DFT results

1. m-O$_2$Zr (010) surface, 7.8 Å film: PBE0@PBE VBM depth below vacuum 5.1 eV
2. hcp Mg (10$\bar{1}$0) surface, 11.0 Å film: PBE+D3(BJ) (remark: doubtful: it includes the strain energy of another functional's geometry) surface energy σ 0.8 J/m²; vs lab value: Mg (P63/mmc): mean surface energy = 0.79 J/m²
3. HfO$_8$TiV$_2$ [#3]: DFT (r2SCAN) highest spin magnetic moment among all atomic sites 1.103 μB
4. SSiZr [#129], neutral antisite S on the Si sublattice, 24-atom cell, from the pure elements: DFT-PBE (remark: doubtful: it includes the strain energy of another functional's geometry) energy of formation 0.5 eV
5. wurtzite AsGa: DFT (r2SCAN) cell length a 3.994 Å, unit-cell parameter c 6.588 Å, ρ 5.279 g cm⁻³, mean nearest-neighbour distance 2.451 Å, shortest interatomic distance d$_{min}$ 2.451 Å; vs lab value: a = 3.989, c = 6.564 Å (powder); AsGa (zincblende, F-43m): density = 5.31 g/cm³ (300 K)
6. Li$_2$MoO$_6$Ti [#146]: PET-MAD-S 1.6+D3(BJ) (machine-learned potential) bulk elastic modulus 109 GPa
7. tetragonal Si$_2$W [#139], neutral vacancy on the W sublattice, 27-atom cell: DFT-PBEsol density of states within about 0.4 eV of the Fermi energy 0.167 states/eV per atom
8. MoS$_3$Se$_5$W$_3$ [#156], Sb-for-Se substitution (site 4 of 5), 1 in 15: PBE+D3(BJ) cell length a 3.241 Å, unit-cell parameter c 25.05 Å, average distance from the impurity site to the 3 nearest atoms 2.753 Å, volume change per atom 0.565 %